First-principles data

Fe5Co3 in Im-3m, +0.8% biaxial strain in the (001) plane; SevenNet-l3i5 (machine-learned potential); volume: 10.8 Å3/atom
In2GaP3 in Cmcm; PET-MAD-S 1.6 (machine-learned potential); volume: 23.1 Å3/atom
In2GaPAs2 in Cm; PBEsol; volume: 25.3 Å3/atom
Al3CuCo2W2 in Pmmm, at 8 GPa; PBEsol; volume: 12.6 Å3/atom
AlAgCo in P3m1, +0.8% biaxial strain in the (0001) plane; r²SCAN; volume: 14.5 Å3/atom
TiHfZrSr3O9 in Amm2, at 5 GPa; LDA; volume: 12.6 Å3/atom
NiPdGe in P4/nmm; PBE; volume: 13.9 Å3/atom
FeIr3PtNi3 in P-4m2; PBE; volume: 13.0 Å3/atom
K3Rb2Cl5 in C2/m, -2% biaxial strain in the (001) plane; PBEsol; volume: 26.8 Å3/atom
Al2YLaO6 in R32; r²SCAN; volume: 10.5 Å3/atom
GaIn2PSb2 in P3m1; PBE; volume: 31.2 Å3/atom
GaAs in P63/mmc; PBE; volume: 19.9 Å3/atom; vs experimental value: GaAs (F-43m): volume = 22.59 Å³/atom (diffraction)
NbTaCN in Pmm2; PBE; volume: 11.3 Å3/atom
Ti2ZrHfO8 in C222, +3% biaxial strain in the (001) plane; PET-MAD-S 1.6 (machine-learned potential); volume: 13.1 Å3/atom
NiCoFe14 in Cmmm; PBE; volume: 11.5 Å3/atom
Pb2ZrTiO6 in P4mm, -1.2% biaxial strain in the (001) plane; LDA; volume: 13.0 Å3/atom
α-PbO2-type SnO2 in Pbcn; PBEsol; volume: 11.9 Å3/atom; vs experimental value: SnO2 (P42/mnm): volume = 11.97 Å³/atom (diffraction)
Al2Cu4AgNi in R3m; PBEsol; volume: 12.5 Å3/atom
InNi2Nb in P4/mmm; PET-OMat-S (machine-learned potential); volume: 15.5 Å3/atom
C11b MoSi2, at 16 GPa; PET-OMat-S (machine-learned potential); volume: 12.7 Å3/atom; vs experimental value: MoSi2 (I4/mmm) at ambient pressure: volume = 13.42 Å³/atom (diffraction)
Mn2SmSi2 in I4/mmm, -1% biaxial strain in the (001) plane; MACE-MPA-0 (machine-learned potential); volume: 16.1 Å3/atom
Ga3BAs4 in R3m; PBE; volume: 21.6 Å3/atom
Ru2BaSrO6 in Fm-3m, -4.5% biaxial strain in the (001) plane; SevenNet-0 (machine-learned potential); volume: 12.6 Å3/atom
monoclinic LiVO3 in C2/c, +3% uniaxial strain along [001]; PET-MAD-S 1.6 (machine-learned potential); volume: 11.7 Å3/atom